Computed values

Q: What does r²SCAN0 give for NiHoSb (F-43m)?
A: The formation energy from the elements is -1.1 eV per atom.

Task: estimate the BEEF-vdW, with its ensemble's spread result for α-MnAs.
Answer: formation energy from the elements -0.2 eV per atom
In experiments on it, the formation enthalpy is -59 kJ/mol (single crystal, 298.15 K).

Q: What does HSE06 give for cubic Laves phase Ir2Lu?
A: The formation energy from the elements is -0.9 eV per atom.

Q: What does PBE0 give for CsCl-type AlIr?
A: The formation energy from the elements is -1.2 eV per atom.
Experiment gives it a formation enthalpy of -0.961 eV per atom (give or take 0.018, by direct synthesis calorimetry).